Calculated properties

1. Zn2AsBr (I-42d): SevenNet-0 (machine-learned potential) atomic volume 26.7 Å³ per atom
2. SrO2 (C2/c, no. 15): r2SCAN meta-GGA atomic volume 15.0 Å³ per atom [measured: SrO2 (I4/mmm): volume 13.76 Å³/atom (diffraction)]
3. MgIn2SnAs4 (I-42m, no. 121), P = 1 GPa: SCAN+rVV10 atomic volume 27.2 Å³ per atom
4. HgZn4Te4S (I-4, no. 82): DFT (PBEsol) atomic volume 27.0 Å³ per atom